* orthorhombic MnNiAs in Pnma: PBEsol+DMFT at 600 K with a fixed double counting, paramagnetic paramagnet's gap by DMFT 0.0 eV, largest instantaneous local moment along one axis by DMFT 3.62 μB, paramagnet's largest lasting local moment along one axis by DMFT 3.45 μB
* hexagonal NiNb₃S₆ in P6₃22: r²SCAN+DMFT at 600 K with a fixed double counting, paramagnetic paramagnet's gap by DMFT 0.0 eV, largest instantaneous local moment along one axis by DMFT 1.67 μB, paramagnet's largest lasting local moment along one axis by DMFT 0.57 μB [experimental value: band gap 0 eV (metallic, no gap)]
* hexagonal V₂SiC in P6₃/mmc: r²SCAN+DMFT at 600 K with a fixed double counting, paramagnetic paramagnet's gap by DMFT 0.0 eV, mass enhancement by DMFT 1.20, instantaneous local moment by DMFT 1.744 μB, lasting local moment by DMFT 0.10 μB
* orthorhombic Fe₃Ga₂Si₄ in Cmcm: PBEsol+DMFT at 600 K with a fixed double counting, paramagnetic paramagnet's gap by DMFT 0.0 eV, mass enhancement by DMFT 1.30, electronic heat capacity coefficient γ by DMFT, per formula unit 12.2 mJ/(mol K²), instantaneous local moment by DMFT 1.636 μB, lasting local moment by DMFT 0.16 μB
* orthorhombic ScNiRu in Imma: PBEsol+DMFT at 600 K with a fixed double counting, paramagnetic paramagnet's gap by DMFT 0.0 eV, mass enhancement by DMFT 1.22, electronic heat capacity coefficient γ by DMFT, per formula unit 7.6 mJ/(mol K²), instantaneous local moment by DMFT 1.495 μB, lasting local moment by DMFT 0.11 μB
* TiTaAlC in P-3m1: PBEsol+DMFT at 600 K with a fixed double counting, paramagnetic paramagnet's gap by DMFT 0.0 eV, mass enhancement by DMFT 1.05, electronic heat capacity coefficient γ by DMFT, per formula unit 2.5 mJ/(mol K²), largest instantaneous local moment along one axis by DMFT 1.56 μB, paramagnet's largest lasting local moment along one axis by DMFT 0.00 μB
* Mn2Ni in I4/mmm, double counting: fixed, bands: r2scan, kelvin: 600: r²SCAN+DMFT at 600 K with a fixed double counting, paramagnetic paramagnet's gap by DMFT 0.0 eV, paramagnet's largest lasting local moment along one axis by DMFT 3.34 μB, largest instantaneous local moment along one axis by DMFT 3.55 μB
* shandite-type Ni₃In₂S₂: PBEsol+DMFT at 600 K with a fixed double counting, paramagnetic paramagnet's gap by DMFT 0.0 eV, mass enhancement by DMFT 1.30, electronic heat capacity coefficient γ by DMFT, per formula unit 7.1 mJ/(mol K²), largest instantaneous local moment along one axis by DMFT 0.98 μB, paramagnet's largest lasting local moment along one axis by DMFT 0.10 μB
* rhombohedral GdNi₃Al₉ in R32: PBEsol+DMFT at 600 K with a fixed double counting, paramagnetic paramagnet's gap by DMFT 0.0 eV, mass enhancement by DMFT 1.05, electronic heat capacity coefficient γ by DMFT, per formula unit 6.1 mJ/(mol K²), largest instantaneous local moment along one axis by DMFT 0.96 μB, paramagnet's largest lasting local moment along one axis by DMFT 0.00 μB
* triclinic Fe₇Al₁₂ in P1̄: r²SCAN+DMFT at 600 K with a fixed double counting, paramagnetic paramagnet's gap by DMFT 0.0 eV, largest instantaneous local moment along one axis by DMFT 1.92 μB, lasting local moment by DMFT 0.99 μB
* tetragonal Ti₃GaAl₂ in P4/mmm, double counting: fixed, bands: pbesol, kelvin: 600: PBEsol+DMFT at 600 K with a fixed double counting, paramagnetic paramagnet's gap by DMFT 0.0 eV, mass enhancement by DMFT 1.33, electronic heat capacity coefficient γ by DMFT, per formula unit 15.4 mJ/(mol K²), lasting local moment by DMFT 0.33 μB, instantaneous local moment by DMFT 1.664 μB
* tetragonal Ti₄ZnGa₅ in P4/m, double counting: fixed, bands: r2scan, kelvin: 600: r²SCAN+DMFT at 600 K with a fixed double counting, paramagnetic paramagnet's gap by DMFT 0.0 eV, mass enhancement by DMFT 1.19, electronic heat capacity coefficient γ by DMFT, per formula unit 12.0 mJ/(mol K²), lasting local moment by DMFT 0.14 μB, instantaneous local moment by DMFT 1.599 μB
* orthorhombic MnCoB₃ in Cmcm, u: 6.9, double counting: fixed, bands: r2scan, kelvin: 600: r²SCAN+DMFT at 600 K with U = 6.9 eV and a fixed double counting, paramagnetic paramagnet's gap by DMFT 0.0 eV, paramagnet's largest lasting local moment along one axis by DMFT 1.45 μB, largest instantaneous local moment along one axis by DMFT 2.28 μB
* hexagonal Sc₂Tc₃Fe in P6₃/mmc: r²SCAN+DMFT at 600 K with a fixed double counting, paramagnetic paramagnet's gap by DMFT 0.0 eV, largest instantaneous local moment along one axis by DMFT 2.02 μB, paramagnet's largest lasting local moment along one axis by DMFT 0.91 μB
* MnOs in Pmma: r²SCAN+DMFT at 600 K with a fixed double counting, paramagnetic paramagnet's gap by DMFT 0.0 eV, largest instantaneous local moment along one axis by DMFT 2.18 μB, paramagnet's largest lasting local moment along one axis by DMFT 0.61 μB
* hexagonal BaCo₂Al₉ in P6/mmm: r²SCAN+DMFT at 600 K with a fixed double counting, paramagnetic paramagnet's gap by DMFT 0.0 eV, mass enhancement by DMFT 1.06, largest instantaneous local moment along one axis by DMFT 1.25 μB, paramagnet's largest lasting local moment along one axis by DMFT 0.00 μB [experimental value: band gap 0 eV (hexagonal BaFe2Al9 type, metallic, no gap)]
* cubic Ti₃SnN in Pm3̄m, double counting: fixed, bands: r2scan, kelvin: 600: r²SCAN+DMFT at 600 K with a fixed double counting, paramagnetic paramagnet's gap by DMFT 0.0 eV, mass enhancement by DMFT 1.44, paramagnet's largest lasting local moment along one axis by DMFT 0.41 μB
* Hf4TiC5 in R-3m: PBEsol+DMFT at 600 K with a fixed double counting, paramagnetic paramagnet's gap by DMFT 0.0 eV, mass enhancement by DMFT 1.01, electronic heat capacity coefficient γ by DMFT, per formula unit 3.4 mJ/(mol K²), largest instantaneous local moment along one axis by DMFT 1.47 μB, paramagnet's largest lasting local moment along one axis by DMFT 0.02 μB
* orthorhombic Co₂MnGe in Pmn2₁, double counting: fixed, bands: r2scan, kelvin: 600: r²SCAN+DMFT at 600 K with a fixed double counting, paramagnetic paramagnet's gap by DMFT 0.0 eV, paramagnet's largest lasting local moment along one axis by DMFT 2.86 μB, largest instantaneous local moment along one axis by DMFT 3.21 μB [experimental value: Co2MnGe (L21 Heusler, Fm-3m): band gap 0 eV (metallic, no gap)]
* tetragonal Fe₅Ga₂Si in I4/mmm: r²SCAN+DMFT at 600 K with a fixed double counting, paramagnetic paramagnet's gap by DMFT 0.0 eV, largest instantaneous local moment along one axis by DMFT 2.13 μB, paramagnet's largest lasting local moment along one axis by DMFT 1.39 μB
* orthorhombic ScCoAl in Amm2: PBEsol+DMFT at 600 K with a fixed double counting, paramagnetic paramagnet's gap by DMFT 0.0 eV, mass enhancement by DMFT 1.42, electronic heat capacity coefficient γ by DMFT, per formula unit 11.6 mJ/(mol K²), largest instantaneous local moment along one axis by DMFT 1.52 μB, paramagnet's largest lasting local moment along one axis by DMFT 0.50 μB
* orthorhombic Ti₃V₂Mn₃ in Immm: r²SCAN+DMFT at 600 K with a fixed double counting, paramagnetic paramagnet's gap by DMFT 0.0 eV, mass enhancement by DMFT 1.26, electronic heat capacity coefficient γ by DMFT, per formula unit 22.4 mJ/(mol K²), largest instantaneous local moment along one axis by DMFT 1.88 μB, paramagnet's largest lasting local moment along one axis by DMFT 0.23 μB
* cubic Mn₂FeSi in F4̄3m: r²SCAN+DMFT at 600 K with a fixed double counting, paramagnetic paramagnet's gap by DMFT 0.0 eV, largest instantaneous local moment along one axis by DMFT 2.73 μB, lasting local moment by DMFT 2.27 μB
* Ni5Sb2 in C2/m: PBEsol+DMFT at 600 K with a fixed double counting, paramagnetic paramagnet's gap by DMFT 0.0 eV, mass enhancement by DMFT 1.45, electronic heat capacity coefficient γ by DMFT, per formula unit 18.6 mJ/(mol K²), largest instantaneous local moment along one axis by DMFT 0.97 μB, paramagnet's largest lasting local moment along one axis by DMFT 0.10 μB